DFT-PBEsol predicts that GaAl2N3 in Cm has a hole mass (harmonic mean over directions) of 0.582 m_e. PET-OMat-S (machine-learned potential) gives ordered Mg0.25Zn0.75O in Pmm2 (under biaxial strain of -3% in the (001) plane, other dimensions fixed) a lowest optical phonon at the zone centre (negative if imaginary) of 84.05 cm⁻¹. DFT-r2SCAN predicts that CuSnO2 in I4mm (remark: doubtful) has a net moment of 0.24 μB/atom. revPBE gives CsGaF4 in I-4m2 an energy of formation of -2.58 eV/atom. DFT-r2SCAN predicts that Al2SiO5 in C2/c has an energy relative to the P-1 structure of 83.47 meV/atom. As measured, CdTe (F-43m) has a shear modulus of 13.9 GPa (polycrystal) and a Young's modulus of 38 GPa (polycrystal, 298 K). optB88-vdW predicts that wurtzite CdTe in P63mc has a shear modulus (Hill average) of 12.12 GPa, a Young's modulus (Hill average) of 32.81 GPa, an elastic constant C11 of 54.09 GPa, an elastic constant C12 of 30.95 GPa and an elastic constant C13 of 25.21 GPa. HSE06@PBE predicts that a free-standing 2D crystal of calcium iodide (CaI2) has an ionization energy of 7.36 eV. PET-OMAD-S+D3(BJ) (machine-learned potential) gives HfPtS2Se2 in Pm a shear modulus (Hill average) of 30.13 GPa, a Young's modulus (Hill average) of 76.43 GPa and a Poisson's ratio (Hill average) of 0.268. PW91 gives BaPI in Cc (under biaxial strain of +2.4% in the (010) plane) a volume of 37.7 Å³/atom. DFT-PBE predicts that Y2Sc3InN6 in Cm (-1.2% biaxial strain in the (001) plane) has a theoretical band gap of 0.46 eV. DFT-PBE gives 3C-silver (-1% uniaxial deformation along [001]) a density of states within about 0.2 eV of the Fermi level of 0.275 states/eV per atom, a mean Fermi velocity of 13.94 10⁵ m/s, an energy relative to the unstrained cell of 0.091 meV/atom and a uniaxial stress, positive in tension of -0.358 GPa. SevenNet-l3i5 (machine-learned potential) gives AgPdMn2As2 in P-4m2 (remark: not the ground state) an elastic constant C44 of 4.66 GPa and a Poisson's ratio (Hill average) of 0.437. PET-MAD-S 1.6+D3(BJ) (machine-learned potential) predicts that PbMg2I6 in R3m (-2.4% uniaxial deformation along [0001]) has an energy relative to the unstrained cell of 1.303 meV/atom and a uniaxial stress, positive in tension of -0.498 GPa. DFT-PBE gives MnAu in Pm-3m (using the MnZn cell parameters) a net moment of 0.00 μB/atom. r²SCAN+rVV10 gives SnPtS4 in P-3m1 a hole mass (harmonic mean over directions) of 0.977 m_e. In the lab, GaP0.5As0.5 (alloy, F-43m) shows a smallest direct gap of 2.04 eV (polycrystal, 1e+17 carriers per cm³, 300 K, electroreflectance). PBE0@PBE predicts that CuPt-ordered GaP0.5As0.5 in R3m (+2% uniaxial deformation along [11-20]) has a theoretical smallest direct gap of 1.950 eV. In the lab, HgGa2S4 (I-4) shows a volume of 22.21 Å³/atom (diffraction). DFT-PBEsol gives mercury thiogallate (HgGa2S4) in Ama2 a volume of 22.6 Å³/atom. rSCAN predicts that Bi2InGaO6 in P-6m2 has a hole mass (harmonic mean over directions) of 1.357 m_e. DFT-PBE predicts that cubic perovskite cesium cadmium fluoride in Pm-3m (remark: without LO-TO splitting) has a top optical phonon of 331 cm-1. DFT-PBE predicts that Mo2RuCoSi2 in Pmmm (under biaxial strain of +2.4% in the (001) plane) has a volume of 15.8 Å³/atom. DFT-PBEsol predicts that Sc2AlBiO6 in R3 has a lattice constant a of 5.384 Å, a lattice constant c of 13.71 Å, a density of 6.106 g/cm³, a mean distance to the nearest neighbour of 2.008 Å, a shortest distance from Bi to its first shell of neighbours of 2.311 Å and a longest distance from Bi to its first shell of neighbours of 2.458 Å. PW91 gives ZrNi4Zn in F-43m (-0.8% uniaxial deformation along [001]) a density of states within about 0.2 eV of the Fermi level of 0.608 states/eV per atom. Measurements on unstrained AgBiSe2 (P-3m1) find a band gap of 0.6 eV (at an unstated temperature). DFT-PBE predicts that rhombohedral silver bismuth selenide in R-3m (under biaxial strain of +1.6% in the (10-10) plane) (remark: doubtful: the gap is so narrow that the bands may be crossed or inverted) has a theoretical band gap of 0.11 eV. Experimentally, LaCrO3 (Pnma) has an ordered moment of 2.49 μB (powder, for Cr, neutron diffraction). PBEsol+U gives lanthanum chromite (LaCrO3) in Pnma (spins antiparallel between neighbouring (010) planes) a largest spin moment on one atom of 2.930 μB. PET-OMAD-S+D3(BJ) (machine-learned potential) predicts that WSSe in P-6m2 (ordering with P-6m2 symmetry, 5% of pairs unlike) has an energy of formation of -0.79 eV/atom. DFT-PBE predicts that Lu2Ni3Ge5 in Ibam has an energy of formation of -0.57 eV/atom. DFT-r2SCAN gives Hf2ZrTiO8 in Cm (at 2 GPa) a mean electron mass of 1.14 m_e. DFT-PBE predicts that a free-standing 2D crystal of ordered W0.5Mo0.5Se2 (under an in-plane biaxial strain of +1%) has a mean distance to the nearest neighbour of 2.549 Å, a height between the outermost atoms of 3.325 Å, a shortest distance from Mo to its first shell of neighbours of 2.550 Å and a longest distance from Mo to its first shell of neighbours of 2.555 Å. DFT-PBEsol predicts that Ag3Cu5O4 in Cm (+0.8% uniaxial deformation along [001]) (remark: doubtful: the k-points may have missed a band edge, or a crossing of bands) has a mean electron mass of 0.73 m_e. DFT-PBE predicts that InGaS3 in R3c (under biaxial strain of +0.8% in the (0001) plane) has an energy relative to the unstrained cell of 1.205 meV/atom and a mean in-plane stress, positive in tension of 1.244 GPa. When NaBe2BO3F2 (C2) is measured, the volume is 10.66 Å³/atom (diffraction). SevenNet-l3i5 (machine-learned potential) predicts that NaBe2BO3F2 in R32 has a volume of 11.0 Å³/atom. MACE-MPA-0+D3(BJ) (machine-learned potential) predicts that In3GaN4 in Pm (+3% shear strain between [001] and [010]) has an energy relative to the unstrained cell of 2.233 meV/atom and a shear stress of 1.630 GPa.